Compound  Symmetry  Case  Theory  Calculated bandgap energy [eV]  lab value
BaCaH₂O₂At₂  Cm  -  DFT-PBEsol  2.67  -
ZnO  I4cm  -1.5% biaxial strain in the (110) plane  DFT-HSE06  2.68  unstrained ZnO (P63mc): band gap = 3.2 eV (bulk)
W₃Cr  Cmmm  -  DFT (LDA)  0.00  -
Li₂MgCdBiSb  Pmm2  -  SG4  0.29  -
Mg₄RhZn  P4/mmm  -  DFT-r2SCAN  0.00  -
WMo₂STe₂Se₃  Cm  -  DD-r²SCANH  1.32  -
L10 NiFe  P4/mmm  +0.5% biaxial strain in the (110) plane  HSE03  0.00  -
Au₂GeSSe₂  Cmc2₁  -  DFT-HSE06  1.76  -
CuInSn  P2₁/m  -  HSEsol  0.00  -
SnSi₂O₆  Ima2  -  DFT (LDA)  3.22  -
beta′-MoO₃  -  +6.75% shear strain between [010] and [001]  PBE0+SOC  3.64  unstrained MoO3 (orthorhombic layered, Pnma): band gap = 3.0 eV
InScMo₂O₈  P-3m1  -  DFT-HSE06  3.76  -